First-principles data

Calculations on orthorhombic MgCu2SiSeS3 in Pmn21 (temperature: 300) with Boltzmann equation in the hybrid HSE06 yield a direction-averaged lattice thermal conductivity κ_lat at 300 K from the HSE06 phonon BTE of 3.50 W m-1 K-1, a LTC in the most thermally resistive direction at 300 K from the phonon Boltzmann equation at the HSE06 level of 2.84 W m-1 K-1, a κ_L,max/κ_L,min at 300 K (HSE06, BTE) of 1.42, an average frequency-normalised phonon broadening at 300 K at the HSE06 level of 3.0 % and a coherence (tunnelling) conductivity normalised to total κ_L at 300 K (HSE06 + BTE) of 4.47 %.

Calculations on tetragonal GdCsS4 in P4/nbm (temperature: 300) with Boltzmann equation in the hybrid HSE06 (remark: without scattering by spins) yield a direction-averaged lattice thermal conductivity κ_lat at 300 K from the HSE06 phonon BTE of 2.62 W m-1 K-1, a LTC in the most thermally resistive direction at 300 K from the phonon Boltzmann equation at the HSE06 level of 1.30 W m-1 K-1 and a κ_L,max/κ_L,min at 300 K (HSE06, BTE) of 2.52.

Calculations on trigonal Mg6Se5S in P31m (temperature: 300) with Boltzmann equation in the hybrid HSE06 yield a direction-averaged lattice thermal conductivity κ_lat at 300 K from the HSE06 phonon BTE of 13.17 W m-1 K-1, a LTC in the most thermally resistive direction at 300 K from the phonon Boltzmann equation at the HSE06 level of 12.52 W m-1 K-1, a κ_L,max/κ_L,min at 300 K (HSE06, BTE) of 1.16, an average frequency-normalised phonon broadening at 300 K at the HSE06 level of 0.9 % and a coherence (tunnelling) conductivity normalised to total κ_L at 300 K (HSE06 + BTE) of 1.21 %.

With Boltzmann equation in the hybrid HSE06, we obtain for tetragonal SnMg2SiAs4 in I-4 (temperature: 300) a direction-averaged lattice thermal conductivity κ_lat at 300 K from the HSE06 phonon BTE of 13.99 W m-1 K-1, a LTC in the most thermally resistive direction at 300 K from the phonon Boltzmann equation at the HSE06 level of 13.90 W m-1 K-1, a κ_L,max/κ_L,min at 300 K (HSE06, BTE) of 1.02, a mode-averaged relative phonon linewidth ⟨Γ/ω⟩ (HSE06 + BTE, 300 K) of 0.62 % and a coherence (tunnelling) conductivity normalised to total κ_L at 300 K (HSE06 + BTE) of 0.39 %.

With Boltzmann equation in the hybrid HSE06, we obtain for tetragonal InCu3Te4 in P-4m2 (temperature: 300) (remark: without scattering by electrons; metallic, and in good metals electrons carry most of the heat; the lattice part leaves out scattering by electrons, so may be too high) a direction-averaged lattice thermal conductivity κ_lat at 300 K from the HSE06 phonon BTE of 3.45 W m-1 K-1, a LTC in the most thermally resistive direction at 300 K from the phonon Boltzmann equation at the HSE06 level of 2.34 W m-1 K-1 and a κ_L,max/κ_L,min at 300 K (HSE06, BTE) of 1.71.

With Boltzmann equation in the hybrid HSE06, we obtain for orthorhombic NaGe3P3 in Pmc21 (temperature: 300) a direction-averaged lattice thermal conductivity κ_lat at 300 K from the HSE06 phonon BTE of 3.78 W m-1 K-1, a LTC in the most thermally resistive direction at 300 K from the phonon Boltzmann equation at the HSE06 level of 0.69 W m-1 K-1, a κ_L,max/κ_L,min at 300 K (HSE06, BTE) of 12.69, a mode-averaged relative phonon linewidth ⟨Γ/ω⟩ (HSE06 + BTE, 300 K) of 1.26 % and a coherence (tunnelling) conductivity normalised to total κ_L at 300 K (HSE06 + BTE) of 2.58 %.

With Boltzmann equation in the hybrid HSE06, we obtain for orthorhombic chromium vanadate (temperature: 300) (remark: without scattering by spins) a direction-averaged lattice thermal conductivity κ_lat at 300 K from the HSE06 phonon BTE of 28.35 W m-1 K-1, a LTC in the most thermally resistive direction at 300 K from the phonon Boltzmann equation at the HSE06 level of 26.73 W m-1 K-1 and a κ_L,max/κ_L,min at 300 K (HSE06, BTE) of 1.12.

Calculations on trigonal ZrSeS in P3m1 (temperature: 300) with Boltzmann equation in the hybrid HSE06+D3 yield a direction-averaged lattice thermal conductivity κ_lat at 300 K from the HSE06 phonon BTE of 10.61 W m-1 K-1, a LTC in the most thermally resistive direction at 300 K from the phonon Boltzmann equation at the HSE06 level of 4.28 W m-1 K-1, a κ_L,max/κ_L,min at 300 K (HSE06, BTE) of 3.22, a mode-averaged relative phonon linewidth ⟨Γ/ω⟩ (HSE06 + BTE, 300 K) of 1.90 % and a coherence (tunnelling) conductivity normalised to total κ_L at 300 K (HSE06 + BTE) of 1.00 %.

Calculations on delafossite cuprous ferrite (temperature: 300) with Boltzmann equation in the hybrid HSE06 (remark: without scattering by spins) yield a direction-averaged lattice thermal conductivity κ_lat at 300 K from the HSE06 phonon BTE of 24.00 W m-1 K-1, a LTC in the most thermally resistive direction at 300 K from the phonon Boltzmann equation at the HSE06 level of 17.87 W m-1 K-1 and a κ_L,max/κ_L,min at 300 K (HSE06, BTE) of 2.03. When it is measured, the thermal conductivity is 6 W/(m K) (304 K).

With Boltzmann equation in the hybrid HSE06, we obtain for rhombohedral SnMnF6 in R-3 (temperature: 300) (remark: without scattering by spins) a direction-averaged lattice thermal conductivity κ_lat at 300 K from the HSE06 phonon BTE of 1.61 W m-1 K-1, a LTC in the most thermally resistive direction at 300 K from the phonon Boltzmann equation at the HSE06 level of 1.54 W m-1 K-1 and a κ_L,max/κ_L,min at 300 K (HSE06, BTE) of 1.14.

With Boltzmann equation in the hybrid HSE06, we obtain for O3-NaScO2 in R-3m (temperature: 300) a direction-averaged lattice thermal conductivity κ_lat at 300 K from the HSE06 phonon BTE of 12.25 W m-1 K-1, a LTC in the most thermally resistive direction at 300 K from the phonon Boltzmann equation at the HSE06 level of 6.59 W m-1 K-1, a κ_L,max/κ_L,min at 300 K (HSE06, BTE) of 2.29, a mode-averaged relative phonon linewidth ⟨Γ/ω⟩ (HSE06 + BTE, 300 K) of 1.71 % and a coherence (tunnelling) conductivity normalised to total κ_L at 300 K (HSE06 + BTE) of 1.85 %.

Calculations on tetragonal BeCd4Te5 in I-4 (temperature: 300) with Boltzmann equation in the hybrid HSE06 yield a direction-averaged lattice thermal conductivity κ_lat at 300 K from the HSE06 phonon BTE of 4.29 W m-1 K-1, a LTC in the most thermally resistive direction at 300 K from the phonon Boltzmann equation at the HSE06 level of 3.95 W m-1 K-1, a κ_L,max/κ_L,min at 300 K (HSE06, BTE) of 1.13 and a mode-averaged relative phonon linewidth ⟨Γ/ω⟩ (HSE06 + BTE, 300 K) of 1.19 %.

With Boltzmann equation in the hybrid HSE06, we obtain for rhombohedral OsLi4H6 in R-3c (temperature: 300) a direction-averaged lattice thermal conductivity κ_lat at 300 K from the HSE06 phonon BTE of 4.30 W m-1 K-1, a LTC in the most thermally resistive direction at 300 K from the phonon Boltzmann equation at the HSE06 level of 3.78 W m-1 K-1, a κ_L,max/κ_L,min at 300 K (HSE06, BTE) of 1.41, a mode-averaged relative phonon linewidth ⟨Γ/ω⟩ (HSE06 + BTE, 300 K) of 6.00 % and a coherence (tunnelling) conductivity normalised to total κ_L at 300 K (HSE06 + BTE) of 9.27 %.

With Boltzmann equation in the hybrid HSE06, we obtain for LiNbO3-type ZnSnO3 in R3c (temperature: 300) a direction-averaged lattice thermal conductivity κ_lat at 300 K from the HSE06 phonon BTE of 7.69 W m-1 K-1, a LTC in the most thermally resistive direction at 300 K from the phonon Boltzmann equation at the HSE06 level of 7.37 W m-1 K-1, a κ_L,max/κ_L,min at 300 K (HSE06, BTE) of 1.13, a mode-averaged relative phonon linewidth ⟨Γ/ω⟩ (HSE06 + BTE, 300 K) of 2.43 % and a coherence (tunnelling) conductivity normalised to total κ_L at 300 K (HSE06 + BTE) of 5.52 %.

Calculations on wurtzite MgTe in P63mc (temperature: 300) with Boltzmann equation in the hybrid HSE06 yield a direction-averaged lattice thermal conductivity κ_lat at 300 K from the HSE06 phonon BTE of 15.27 W m-1 K-1, a LTC in the most thermally resistive direction at 300 K from the phonon Boltzmann equation at the HSE06 level of 14.26 W m-1 K-1, a κ_L,max/κ_L,min at 300 K (HSE06, BTE) of 1.21, a mode-averaged relative phonon linewidth ⟨Γ/ω⟩ (HSE06 + BTE, 300 K) of 0.94 % and a coherence (tunnelling) conductivity normalised to total κ_L at 300 K (HSE06 + BTE) of 0.21 %.

Calculations on TlTiSbO6 in P312 (temperature: 300) with Boltzmann equation in the hybrid HSE06 yield a direction-averaged lattice thermal conductivity κ_lat at 300 K from the HSE06 phonon BTE of 5.52 W m-1 K-1, a LTC in the most thermally resistive direction at 300 K from the phonon Boltzmann equation at the HSE06 level of 4.95 W m-1 K-1, a κ_L,max/κ_L,min at 300 K (HSE06, BTE) of 1.17, a mode-averaged relative phonon linewidth ⟨Γ/ω⟩ (HSE06 + BTE, 300 K) of 1.94 % and a coherence (tunnelling) conductivity normalised to total κ_L at 300 K (HSE06 + BTE) of 5.09 %.

Calculations on rutile tin dioxide (temperature: 300) with Boltzmann equation in the hybrid HSE06 yield a direction-averaged lattice thermal conductivity κ_lat at 300 K from the HSE06 phonon BTE of 46.89 W m-1 K-1, a LTC in the most thermally resistive direction at 300 K from the phonon Boltzmann equation at the HSE06 level of 39.73 W m-1 K-1, a κ_L,max/κ_L,min at 300 K (HSE06, BTE) of 1.54, a mode-averaged relative phonon linewidth ⟨Γ/ω⟩ (HSE06 + BTE, 300 K) of 0.69 % and a coherence (tunnelling) conductivity normalised to total κ_L at 300 K (HSE06 + BTE) of 0.36 %. Experiment gives it a thermal conductivity of 30.3 W/(m K) (ceramic, 311 K, 98% SnO2, bulk density 6.62 g/cm3).

Calculations on monoclinic MgSb2Se4 in C2/m (temperature: 300) with Boltzmann equation in the hybrid HSE06+D3 yield a direction-averaged lattice thermal conductivity κ_lat at 300 K from the HSE06 phonon BTE of 1.88 W m-1 K-1, a LTC in the most thermally resistive direction at 300 K from the phonon Boltzmann equation at the HSE06 level of 0.82 W m-1 K-1, a κ_L,max/κ_L,min at 300 K (HSE06, BTE) of 4.01, a mode-averaged relative phonon linewidth ⟨Γ/ω⟩ (HSE06 + BTE, 300 K) of 2.68 % and a coherence (tunnelling) conductivity normalised to total κ_L at 300 K (HSE06 + BTE) of 9.53 %.

With Boltzmann equation in the hybrid HSE06, we obtain for rhombohedral ScRbO2 in R-3m (temperature: 300) a direction-averaged lattice thermal conductivity κ_lat at 300 K from the HSE06 phonon BTE of 8.25 W m-1 K-1, a LTC in the most thermally resistive direction at 300 K from the phonon Boltzmann equation at the HSE06 level of 5.93 W m-1 K-1, a κ_L,max/κ_L,min at 300 K (HSE06, BTE) of 1.59, a mode-averaged relative phonon linewidth ⟨Γ/ω⟩ (HSE06 + BTE, 300 K) of 2.77 % and a coherence (tunnelling) conductivity normalised to total κ_L at 300 K (HSE06 + BTE) of 2.24 %.

With Boltzmann equation in the hybrid HSE06, we obtain for tetragonal AgLiO in I4/mmm (temperature: 300) a direction-averaged lattice thermal conductivity κ_lat at 300 K from the HSE06 phonon BTE of 4.45 W m-1 K-1, a LTC in the most thermally resistive direction at 300 K from the phonon Boltzmann equation at the HSE06 level of 4.05 W m-1 K-1, a κ_L,max/κ_L,min at 300 K (HSE06, BTE) of 1.30, a mode-averaged relative phonon linewidth ⟨Γ/ω⟩ (HSE06 + BTE, 300 K) of 4.62 % and a coherence (tunnelling) conductivity normalised to total κ_L at 300 K (HSE06 + BTE) of 6.21 %.

Calculations on monoclinic ZrSi2O6 in C2/c (temperature: 300) with Boltzmann equation in the hybrid HSE06 yield a direction-averaged lattice thermal conductivity κ_lat at 300 K from the HSE06 phonon BTE of 3.31 W m-1 K-1, a LTC in the most thermally resistive direction at 300 K from the phonon Boltzmann equation at the HSE06 level of 2.47 W m-1 K-1, a κ_L,max/κ_L,min at 300 K (HSE06, BTE) of 1.70, a mode-averaged relative phonon linewidth ⟨Γ/ω⟩ (HSE06 + BTE, 300 K) of 2.36 % and a coherence (tunnelling) conductivity normalised to total κ_L at 300 K (HSE06 + BTE) of 15.41 %.

Calculations on tetragonal InMg2AgS4 in I-42m (temperature: 300) with Boltzmann equation in the hybrid HSE06 yield a direction-averaged lattice thermal conductivity κ_lat at 300 K from the HSE06 phonon BTE of 3.68 W m-1 K-1, a LTC in the most thermally resistive direction at 300 K from the phonon Boltzmann equation at the HSE06 level of 2.90 W m-1 K-1, a κ_L,max/κ_L,min at 300 K (HSE06, BTE) of 1.40 and an average frequency-normalised phonon broadening at 300 K at the HSE06 level of 2.0 %.

Calculations on orthorhombic SnIn2ZnO6 in Ibca (temperature: 300) with Boltzmann equation in the hybrid HSE06 yield a direction-averaged lattice thermal conductivity κ_lat at 300 K from the HSE06 phonon BTE of 5.14 W m-1 K-1, a smallest principal value of the lattice thermal conductivity tensor at 300 K (HSE06) of 5.06 W m-1 K-1, a κ_L,max/κ_L,min at 300 K (HSE06, BTE) of 1.04, a mode-averaged relative phonon linewidth ⟨Γ/ω⟩ (HSE06 + BTE, 300 K) of 3.07 % and a coherence (tunnelling) conductivity normalised to total κ_L at 300 K (HSE06 + BTE) of 16.21 %.

Calculations on monoclinic CaSe3O8 in C2/c (temperature: 300) with Boltzmann equation in the hybrid HSE06+D3 (remark: relaxed again to a volume 9% smaller than its try's) yield a direction-averaged lattice thermal conductivity κ_lat at 300 K from the HSE06 phonon BTE of 3.63 W m-1 K-1, a LTC in the most thermally resistive direction at 300 K from the phonon Boltzmann equation at the HSE06 level of 2.51 W m-1 K-1, a κ_L,max/κ_L,min at 300 K (HSE06, BTE) of 2.23, a mode-averaged relative phonon linewidth ⟨Γ/ω⟩ (HSE06 + BTE, 300 K) of 2.05 % and a coherence (tunnelling) conductivity normalised to total κ_L at 300 K (HSE06 + BTE) of 10.92 %.